DFT results

Compound; Symmetry; Case; Functional; Remark; Result; expt.
ordered Zr0.4Ti0.6N; No. 71; -; PET-OMat-S (machine-learned potential); -; bulk modulus B 254 GPa; -
SrV2Bi2O7; No. 155; -; PBE+U; -; net spin moment 0.00 μB/atom; -
scandium orthotantalate; No. 65; -; r2SCAN0; -; calculated minimum direct band gap 5.233 eV; -
ordered W0.5Mo0.5CO; No. 8; -; PBE+D3(BJ); -; "unit-cell edge length a 12.41 Å; unit-cell parameter b 2.807 Å; c 3.737 Å; density ρ 8.566 g/cm³; mean NN distance 1.626 Å; β (conventional cell) 90.16 degrees"; -
WVS4; No. 164; -; PBE+D3(BJ); -; net spin moment 0.13 μB/atom; -
Hf2ZrSiO8; No. 25; -; rSCAN; doubtful: it includes the strain energy of another functional's geometry; ΔEf -3.31 eV atom⁻¹; -
Ag11CuSn4; Pm; -1% biaxial strain in the (001) plane; PBE; -; "strain energy per atom 1.249 meV per atom; ⟨σ∥⟩ (tension positive) -1.062 GPa"; -
8H-SiC; P63mc; -3% uniaxial strain along [0001]; LDA; -; "reciprocal of the direction-averaged inverse hole effective mass 0.540 m0; strain energy per atom 16.34 meV per atom; stress along the uniaxial loading direction (positive for tension) -17.37 GPa"; unstrained SiC (α, P63mc): hole mass = 1 m_e (weighted average)
ordered Ta0.5Nb0.5W; No. 12; ordered C2/m structure with 44% unlike-atom pairs; SCAN; doubtful: it includes the strain energy of another functional's geometry; ΔEf -0.03 eV atom⁻¹; -
ordered Sc0.8Al0.2N; No. 12; -; r2SCAN+D3(BJ)-ATM; -; calculated band gap 0.59 eV; -
Sn2CGe; No. 186; (0001) biaxial strain, ε = +1%; PBEsol; -; "DOS near EF (about ±0.2 eV) 0.201 states/eV per atom; strain energy per atom 1.753 meV per atom; ⟨σ∥⟩ (tension positive) 1.377 GPa"; -
rock salt magnesium telluride; -; +1.5% (001) biaxial strain, out-of-plane dimension fixed; HSE06@PBE; -; calculated band gap 0.99 eV; unstrained MgTe (phase not stated): band gap = 3.6 eV
SnHfGe2; R3m; -; vdW-DF2; -; calculated band gap 0.00 eV; -
Cs2KNi2F9; No. 194; -; PBE+U; -; net spin moment 0.43 μB/atom; -
AuSn; No. 156; -; revTPSS; -; DOS near EF (about ±0.4 eV) 0.401 states/eV per atom; -
Ge5Si2C; No. 156; -; LDA; -; DOS near EF (about ±0.2 eV) 0.083 states/eV per atom; -
beta-copper tetraiodomercurate; No. 121; -2.4% axial strain in the [110] direction; LDA; -; calculated minimum direct band gap 0.217 eV; Cu2HgI4 (I-42m): band gap = 1.96 eV (film, optical measurement)
ordered Sn0.125Si0.875C; No. 156; (0001) biaxial strain, ε = -0.8%; PBE; -; "strain energy per atom 2.457 meV per atom; ⟨σ∥⟩ (tension positive) -4.351 GPa"; -
BaCuB2O5; No. 5; -; SCAN; -; net spin moment 0.11 μB/atom; -
RuNi; No. 123; +3% [100] uniaxial strain, lateral dimensions fixed; PET-OMat-S (machine-learned potential); -; "strain energy per atom 11.28 meV per atom; stress along the uniaxial loading direction (positive for tension) 9.200 GPa"; -
GeBi2S2Te2; No. 119; under 2 GPa pressure; PET-OMAD-S (machine-learned potential); -; average volume per atom 26.1 A^3/atom; -
CoNiGeSi; No. 47; under 9 GPa pressure; LDA; -; "DOS near EF (about ±0.2 eV) 0.545 states/eV per atom; mean magnitude of the group velocity on the Fermi surface 4.785 10⁵ m/s"; -
orthorhombic stannous selenide; No. 62; -; rev-vdW-DF2; -; "unit-cell edge length a 11.69 Å; unit-cell parameter b 4.198 Å; c 4.462 Å; density ρ 5.996 g/cm³; mean NN distance 2.780 Å; shortest center-to-vertex distance in the Sn coordination polyhedron 2.780 Å"; a = 11.5, b = 4.1, c = 4.4 Å (orthorhombic, Pnma setting, powder X-ray diffraction, on the paper's own axes), density = 6.18 g/cm³ (theoretical (fully dense) density)
ordered YIn0.5Ga0.5O3; No. 187; +2% axial strain in the [11-20] direction; r2SCAN; -; effective mass of electrons 0.41 m0; -